DFT results

Ba3Ga2Si2 in C2/m, Al_Si, 1 in 10 / r2SCAN meta-GGA / DOS near E_F (about ±0.4 eV): 0.438 states/eV per atom
HfTa2Nb2C5 in C2/m, neutral V_C (next to 1 Hf, 3 Nb and 2 Ta), 30-atom cell / HSE06 hybrid DFT / DOS near E_F (about ±0.4 eV): 0.274 states/eV per atom
LaFeO3 in Imma, S substituting for O (5-fold site), 16.7% S / DFT (PBEsol) / DOS near E_F (about ±0.4 eV): 0.571 states/eV per atom / spin polarization P close to the Fermi level: -59.09 % / net μ_spin per cell: 6.262 μ_B / maximum site-projected spin moment: 2.636 μ_B
hexagonal Sb2Te in P-3m1 / vdW-DF-cx / DOS near E_F (about ±0.4 eV): 0.161 states/eV per atom
Pd6AuAg in P4/mmm, neutral Ag-on-Au antisite, 32-atom cell / HSE06 hybrid DFT / DOS near E_F (about ±0.4 eV): 0.733 states/eV per atom
Ba5Al5Sn in P-6m2, Bi_Sn, 1 in 4 / DFT (PBEsol) / DOS near E_F (about ±0.4 eV): 0.435 states/eV per atom
Mg2Ni3In in P63/mmc, neutral V_Ni, 36-atom cell / r2SCAN meta-GGA / DOS near E_F (about ±0.4 eV): 0.658 states/eV per atom
InAu7Ge2 in I4/mmm, Ni_Au (4-fold site), 7.14% Ni / BLYP / DOS near E_F (about ±0.4 eV): 0.426 states/eV per atom
LaNiGe in P4/nmm, neutral V_Ge, 24-atom cell / r2SCAN meta-GGA / DOS near E_F (about ±0.4 eV): 0.774 states/eV per atom
CaNb2Ir2 in I4/mmm, neutral V_Nb, 25-atom cell / HISS / DOS near E_F (about ±0.4 eV): 0.439 states/eV per atom
inverse trirutile WV2O6 / SCAN+rVV10 / DOS near E_F (about ±0.4 eV): 0.306 states/eV per atom / spin polarization P close to the Fermi level: 99.04 % / maximum site-projected spin moment: 1.786 μ_B [experiment: ordered moment = 0.9 μB (for V, neutron powder diffraction)]
SrCo2Al9 in P6/mmm, Fe_Co, 1 in 4 / r2SCAN+rVV10 / DOS near E_F (about ±0.4 eV): 0.260 states/eV per atom